r2SCAN+U run on dimanganese trioxide (Mn₂O₃) [C2/c, no. 15] finished: V/N = 10.4 A^3/atom [experiment: Mn2O3 (Ia-3): volume = 10.45 Å³/atom (diffraction)]
r2SCAN+rVV10 run on Hg₃Re₂O₈ [P-1, no. 2] finished: heat of formation = -1.29 eV per atom
DFT-r2SCAN run on EuSiF₆ [P-31c, no. 163] finished: calculated electronic band gap = 1.36 eV
DD-RSH-CAM with spin-orbit coupling run on ZnTe [F-43m] finished: calculated minimum direct energy gap less the fundamental gap with the dielectric-dependent range-separated hybrid DD-RSH-CAM = 0.00 eV
DFT-r2SCAN run on Cu₂ZnSiTe₄ [Pmn2₁, no. 31] finished: heat of formation = -0.23 eV per atom
GW (G₀W₀@r2SCAN) run on lanthanum pentaphosphide (LaP₅) [P2₁/m, no. 11], start: r²SCAN finished: calculated electronic band gap = 0.42 eV
DFT-PBE run on Cs2NaCoCl6 [Fm-3m] finished: V/N = 27.6 A^3/atom
DFT-PBE run on KF3 [Im-3], no spin finished: V/N = 22.4 A^3/atom
r2SCAN+rVV10 run on LiTiPdGa [F-43m, no. 216] finished: crystallographic density Dx = 6.85 g/cm3, signed distance to the hull of all other phases (positive above) = -45 meV per atom, cohesive energy (E_coh) = 4.10 eV per atom
DFT-r2SCAN run on PbFe₄SbO₈ [P1, no. 1] finished: V/N = 13.4 A^3/atom
DFT-r2SCAN run on MnNi3CuGa [C2] finished: largest site-resolved magnetic moment = 3.54 μB, magnetisation μ0M = 0.00 T, modulus of the electron spin polarization P(EF) = 0.0 %, energy change from FM to the most stable non-FM ordering = -77.7 meV per magnetic atom
DFT-r2SCAN run on RbNa₇Co₂O₆ [C2/m, no. 12] finished: V/N = 15.5 A^3/atom [experiment: volume = 15.90 Å³/atom (diffraction)]